First-principles data

* ClHTl (I4/mmm, #139): GGA-PBEsol mean electronic relative permittivity 3.469, long-wavelength refractive index (mean over directions) 1.863
* Cu2SbSn (P-6m2, #187): r²SCAN lattice constant a 4.169 Å, lattice constant c 5.048 Å, density 8.033 g/cm³, mean distance to the nearest neighbour 2.618 Å, mean distance from Cu to its 8 nearest neighbours 2.669 Å
* Ba4SeTe3 (Cmmm), +0.8% biaxial strain in the (001) plane: HSE calculated smallest direct gap 2.377 eV
* AlCu2InS4 (I-42m, #121): PET-OMAD-S (machine-learned potential) volume 19.3 Å³/atom
* Ba2SrSO6 (Fm-3m): PET-OMAD-S (machine-learned potential) (remark: without LO-TO splitting) top optical phonon 733 cm-1
* Ti4Ru3Ag (Pmmm): r²SCAN density of states within about 0.2 eV of the Fermi level 0.663 states/eV per atom
* ZnO (F-43m), -1.6% uniaxial strain along [110]: Tersoff (force field) (remark: without LO-TO splitting) top optical phonon 680 cm-1; vs lab value: ZnO (P63mc): highest zone-centre phonon = 552 cm⁻¹ (the silent B1 mode, at 10 K, by inelastic neutron scattering, on a single crystal)
* GeO4Ti (Cc, #9): SevenNet-0 (machine-learned potential) lowest optical phonon at the zone centre (negative if imaginary) 22.94 cm⁻¹
* Na2O5S2 (P2_1/m, #11): r²SCAN energy of formation -1.63 eV/atom; vs lab value: Na2O5S2 (P21/c): formation enthalpy = -1460.7 kJ/mol (298 K)
* GaLa3Tl2 (P-3m1, #164): HSE volume 30.0 Å³/atom
* Au3NPd (Pm-3m, #221): HSE12s+SOC volume 15.4 Å³/atom
* Li3H3P2 (Pm): r2SCAN+D4 (remark: doubtful) energy of formation -0.40 eV/atom
* BeFH (I2_12_12_1, #24): HSE calculated band gap 7.84 eV
* Ag4EuMg2Sr5 (I4/mmm, #139): HSE calculated band gap 0.00 eV
* chalcopyrite AgGaTe2: PBEsol+D3(BJ) calculated smallest direct gap 0.417 eV; vs lab value: band gap = 1.32 eV (chalcopyrite, 298 K, direct)
* Au2PdSn4 (R-3m, #166): BEEF-vdW volume 24.7 Å³/atom
* RbKBr2 (Fm-3m), on the lattice of RbKCl2: GGA-PBEsol lowest optical phonon at the zone centre (negative if imaginary) 110.3 cm⁻¹
* AgAlSe2 (P3m1, #156), (0001)-plane biaxial strain: -1%: GGA-PBEsol energy relative to the unstrained cell 1.680 meV/atom, mean in-plane stress, positive in tension -1.277 GPa
* NbPd2 (Immm, #71), under an applied pressure of 4 GPa: r²SCAN longest distance from Pd to its first shell of neighbours 2.805 Å, change in volume -1.813 %
* C4TaV2W (P3m1, #156): PET-OMat-S (machine-learned potential) bulk modulus 316 GPa
* Sc2YN3 (Cmcm), on the lattice of Sc2InN3: HISS+SOC calculated band gap 1.36 eV
* Al2S3 (C2/m, #12): vdW-DF (remark: without LO-TO splitting) top optical phonon 520 cm-1
* Mg2P2Sr (P-3m1, #164): r²SCAN energy of formation -1.16 eV/atom
* OsP4Ru (P2/m, #10): GGA-PBEsol (remark: without LO-TO splitting) top optical phonon 525 cm-1
* HfTiInAl (P4mm): PET-OMat-S (machine-learned potential) shear modulus (Hill average) 53.91 GPa, Young's modulus (Hill average) 136.9 GPa, elastic constant C11 178.0 GPa, elastic constant C12 60.57 GPa, elastic constant C13 64.27 GPa, elastic constant C33 158.8 GPa
* Bi2S3 (R-3c): r2SCAN+D4 lowest optical phonon at the zone centre (negative if imaginary) 42.34 cm⁻¹, mean electronic relative permittivity 11.82, long-wavelength refractive index (mean over directions) 3.438; vs lab value: Bi2S3 (orthorhombic, Pnma): electronic permittivity = 10.9
* AsBi3S2Se4 (Cm, #8): r2SCAN+D3(BJ) density 6.692 g/cm³, mean distance to the nearest neighbour 2.723 Å, lattice constant a 19.30 Å, lattice constant b 3.994 Å, lattice constant c 7.012 Å, β of the conventional cell 96.80 °
* Co2InPdSb (P3m1, #156): GGA-PBEsol lowest optical phonon at the zone centre (negative if imaginary) 90.61 cm⁻¹
* Ca3CdO4 (Pm-3m, #221): MACE-MPA-0 (machine-learned potential) shear modulus (Hill average) 66.54 GPa, Young's modulus (Hill average) 164.5 GPa, highest zone-centre vibration of the computed cell 370.5 cm⁻¹, energy of mixing from CaO and CdO in the Fm-3m structure -18.52 meV/atom, Poisson's ratio (Hill average) 0.236, longitudinal speed of sound in a polycrystal 6.604 km/s
* MgRb2STe2Zn (Cm, #8), at the lattice parameters of K2MgZnSTe2: r²SCAN (remark: without LO-TO splitting) top optical phonon 403 cm-1
* Ga2Al2N3P (Cmm2): r²SCAN mean electron mass 0.25 m_e
* F8KP2Rb (C2, #5): r²SCAN calculated smallest direct gap 5.156 eV